compound  space group  case  measured  functional  result
tetragonal GaAl2BN4  I-4, #82  -  -  PBE  a-axis length 4.260 Å; unit-cell parameter c 8.438 Å; D_calc 4.133 g/cm3; mean distance to the closest neighbouring atom 1.738 Å
YCo4Si  P-6m2  -  -  PBE  a-axis length 5.054 Å; unit-cell parameter c 3.721 Å; D_calc 7.117 g/cm3; mean distance to the closest neighbouring atom 2.456 Å
orthorhombic InGaAlP3  Imm2, #44  -  -  PBE  a-axis length 3.990 Å; b 3.996 Å; unit-cell parameter c 17.00 Å; D_calc 3.730 g/cm3; mean distance to the closest neighbouring atom 2.422 Å; minimum distance from Al to its nearest neighbors 2.391 Å
orthorhombic TbFe4Si2  Pmn2_1, #31  -  -  PBE  a-axis length 3.750 Å; b 7.182 Å; unit-cell parameter c 7.071 Å
monoclinic Sb4Se3SI4  Pm, #6  uniaxially strained by -2% along [100]  -  PBE+D3(BJ)  a-axis length 8.415 Å; b 4.104 Å; unit-cell parameter c 10.41 Å; D_calc 5.833 g/cm3; mean distance to the closest neighbouring atom 2.794 Å; minimum distance from Se to its nearest neighbors 2.642 Å
trigonal SnPtS4  P3m1, #156  uniaxially strained by -0.8% along [11-20]  -  PBE+D3(BJ)  a-axis length 3.605 Å; unit-cell parameter c 10.95 Å; D_calc 5.985 g/cm3; mean distance to the closest neighbouring atom 2.477 Å; minimum distance from S to its nearest neighbors 2.394 Å; longest S bond length in the first coordination shell 2.569 Å
rhombohedral InGa3P4  R3m, #160  under biaxial strain of +1.5% in the (0001) plane  -  PBEsol  a-axis length 3.978 Å; unit-cell parameter c 38.28 Å; D_calc 4.254 g/cm3; mean distance to the closest neighbouring atom 2.378 Å; minimum distance from Ga to its nearest neighbors 2.346 Å; longest Ga bond length in the first coordination shell 2.411 Å
trigonal In2O3  P3_121, #152  under biaxial strain of -1% in the (11-20) plane  unstrained In2O3 (Ia-3): density = 7.2 g/cm³  r2SCAN  a-axis length 5.337 Å; unit-cell parameter c 7.316 Å; D_calc 7.590 g/cm3; mean distance to the closest neighbouring atom 2.137 Å; minimum distance from O to its nearest neighbors 2.113 Å; longest O bond length in the first coordination shell 2.237 Å
hexagonal Fe2AsBr  P-6m2, #187  at 5 GPa  -  PBEsol  a-axis length 3.583 Å; unit-cell parameter c 5.558 Å; D_calc 7.161 g/cm3; mean distance to the closest neighbouring atom 2.381 Å; minimum distance from Br to its nearest neighbors 2.645 Å; longest Br bond length in the first coordination shell 2.645 Å
tetragonal Sr2TiSnO6  I4/m, #87  -  -  PBE  a-axis length 5.655 Å; unit-cell parameter c 8.117 Å; D_calc 5.601 g/cm3; mean distance to the closest neighbouring atom 2.117 Å; minimum distance from Sr to its nearest neighbors 2.627 Å; longest Sr bond length in the first coordination shell 3.091 Å
CuAu-ordered AlInAs2  -  -  -  PBEsol  a-axis length 4.158 Å; unit-cell parameter c 5.874 Å; D_calc 4.769 g/cm3; mean distance to the closest neighbouring atom 2.512 Å; minimum distance from In to its nearest neighbors 2.617 Å; longest In bond length in the first coordination shell 2.617 Å
TaNbRu6  P4/mmm  +1.6% biaxial strain in the (001) plane  -  LDA  a-axis length 3.883 Å; unit-cell parameter c 7.506 Å; D_calc 12.92 g/cm3; mean distance to the closest neighbouring atom 2.700 Å; minimum distance from Nb to its nearest neighbors 2.700 Å; longest Nb bond length in the first coordination shell 2.746 Å
orthorhombic Sn2SSe  Pmn2_1, #31  -  -  rev-vdW-DF2  a-axis length 4.113 Å; b 11.52 Å; unit-cell parameter c 4.395 Å; D_calc 5.555 g/cm3; mean distance to the closest neighbouring atom 2.712 Å; minimum distance from S to its nearest neighbors 2.637 Å
trigonal Hf5S2Se8  P-3m1, #164  under biaxial strain of +1.5% in the (0001) plane  -  PBE+D3(BJ)  a-axis length 3.749 Å; unit-cell parameter c 29.89 Å; D_calc 7.250 g/cm3; mean distance to the closest neighbouring atom 2.643 Å; minimum distance from S to its nearest neighbors 2.554 Å; longest S bond length in the first coordination shell 2.554 Å
trigonal HfMoN2  P-3m1, #164  under biaxial strain of +1% in the (11-20) plane  -  PBE  a-axis length 2.979 Å; unit-cell parameter c 5.853 Å; D_calc 11.26 g/cm3; mean distance to the closest neighbouring atom 2.240 Å; minimum distance from Hf to its nearest neighbors 2.274 Å; longest Hf bond length in the first coordination shell 2.278 Å
orthorhombic K2AgBi  Cmcm, #63  uniaxially strained by -1.5% along [100]  -  PBE  a-axis length 10.62 Å; b 8.500 Å; unit-cell parameter c 6.484 Å; D_calc 4.481 g/cm3; mean distance to the closest neighbouring atom 3.215 Å; minimum distance from Bi to its nearest neighbors 2.822 Å
tetragonal LaYAl2O6  I-42m, #121  uniaxially strained by +1% along [001]  -  PBEsol  a-axis length 5.241 Å; unit-cell parameter c 7.614 Å; D_calc 5.998 g/cm3; mean distance to the closest neighbouring atom 1.999 Å; minimum distance from O to its nearest neighbors 1.894 Å; longest O bond length in the first coordination shell 1.903 Å
Ruddlesden–Popper Sr3Ti2O7  -  uniaxially strained by -1.6% along [110]  unstrained Sr3Ti2O7 (I4/mmm): a = 3.902, c = 20.371 Å (powder, X-ray diffraction)  PBE  a-axis length 3.913 Å; unit-cell parameter c 20.60 Å; D_calc 4.956 g/cm3; mean distance to the closest neighbouring atom 2.122 Å; minimum distance from Sr to its nearest neighbors 2.508 Å; longest Sr bond length in the first coordination shell 2.800 Å
Rb2Li3NiO4  Ibam  -  -  PBE+U  a-axis length 4.929 Å; b 9.809 Å; unit-cell parameter c 11.49 Å
tetragonal Fe3Co2Ni  P4/mmm, #123  -  -  r2SCAN  a-axis length 2.858 Å; unit-cell parameter c 8.382 Å; D_calc 8.346 g/cm3; mean distance to the closest neighbouring atom 2.450 Å; minimum distance from Co to its nearest neighbors 2.444 Å; longest Co bond length in the first coordination shell 2.858 Å
hexagonal Cu2CoSe3  P-6m2, #187  -  -  PBE  a-axis length 3.985 Å; unit-cell parameter c 17.53 Å; D_calc 5.827 g/cm3; mean distance to the closest neighbouring atom 2.361 Å
orthorhombic Ge2SSe  Pmc2_1, #26  under biaxial strain of +1.5% in the (001) plane  -  rev-vdW-DF2  a-axis length 3.843 Å; b 4.417 Å; unit-cell parameter c 10.71 Å; D_calc 4.683 g/cm3; mean distance to the closest neighbouring atom 2.492 Å; minimum distance from S to its nearest neighbors 2.432 Å
CsInCl4  P42/nmc  at 8 GPa  -  PBEsol  a-axis length 6.523 Å; unit-cell parameter c 7.601 Å; D_calc 3.999 g/cm3; mean distance to the closest neighbouring atom 2.444 Å; minimum distance from In to its nearest neighbors 2.308 Å; longest In bond length in the first coordination shell 2.308 Å
trigonal GeSiCSn  P3m1, #156  -  -  PBEsol  a-axis length 3.680 Å; unit-cell parameter c 18.68 Å; D_calc 5.264 g/cm3; mean distance to the closest neighbouring atom 2.126 Å; minimum distance from Si to its nearest neighbors 1.868 Å; longest Si bond length in the first coordination shell 1.899 Å
Ir2PtNiSi4  Pm  +1.5% uniaxial strain along [001]  -  PBE  a-axis length 5.413 Å; b 3.466 Å; unit-cell parameter c 6.102 Å; D_calc 10.89 g/cm3; mean distance to the closest neighbouring atom 2.398 Å; minimum distance from Pt to its nearest neighbors 2.424 Å
CuInSe2  P3m1  -1% biaxial strain in the (0001) plane  unstrained CuInSe2 (chalcopyrite, I-42d): density = 5.77 g/cm³  PBEsol  a-axis length 4.027 Å; unit-cell parameter c 6.769 Å; D_calc 5.874 g/cm3; mean distance to the closest neighbouring atom 2.440 Å; minimum distance from Se to its nearest neighbors 2.371 Å; longest Se bond length in the first coordination shell 2.657 Å
orthorhombic SiSn  Imm2, #44  uniaxially strained by -2% along [100]  -  PBEsol  a-axis length 4.135 Å; b 4.253 Å; unit-cell parameter c 30.20 Å; D_calc 4.589 g/cm3; mean distance to the closest neighbouring atom 2.547 Å; minimum distance from Si to its nearest neighbors 2.418 Å
trigonal Si6CGe5  P3m1, #156  under biaxial strain of -0.8% in the (0001) plane  -  PBE  a-axis length 3.815 Å; unit-cell parameter c 18.93 Å; D_calc 3.783 g/cm3; mean distance to the closest neighbouring atom 2.286 Å; minimum distance from Si to its nearest neighbors 1.909 Å; longest Si bond length in the first coordination shell 2.420 Å
rhombohedral Bi2Te3  R-3m, #166  under biaxial strain of +1% in the (0001) plane  unstrained Bi2Te3 (R-3m): density = 7.8587 g/cm³ (slightly Bi-rich); unstrained Bi2Te3 (tellurobismuthite, R-3m): a = 4.38, c = 30.6 Å (natural mineral, trace Se, X-ray powder diffraction)  PBE+D3(BJ)  a-axis length 4.431 Å; unit-cell parameter c 29.93 Å; D_calc 7.838 g/cm3; mean distance to the closest neighbouring atom 3.113 Å; minimum distance from Bi to its nearest neighbors 3.078 Å; longest Bi bond length in the first coordination shell 3.250 Å
rhombohedral InSe  R3m, #160  -  a = 4.02, c = 25.05 Å (rhombohedral), density = 5.59 g/cm³ (rhombohedral)  PBE+D3(BJ)  a-axis length 4.026 Å; unit-cell parameter c 24.81 Å; D_calc 5.543 g/cm3; mean distance to the closest neighbouring atom 2.655 Å; minimum distance from Se to its nearest neighbors 2.655 Å; longest Se bond length in the first coordination shell 2.656 Å
tetragonal Ti2VC3  I4/mmm, #139  -  -  PBEsol  a-axis length 2.997 Å; unit-cell parameter c 12.68 Å; D_calc 5.330 g/cm3; mean distance to the closest neighbouring atom 2.087 Å
hexagonal Cu4MgPb  P-6m2, #187  at 10 GPa  -  PBEsol  a-axis length 4.306 Å; unit-cell parameter c 5.156 Å; D_calc 9.740 g/cm3; mean distance to the closest neighbouring atom 2.469 Å; average distance from the Cu site to its first coordination shell 2.728 Å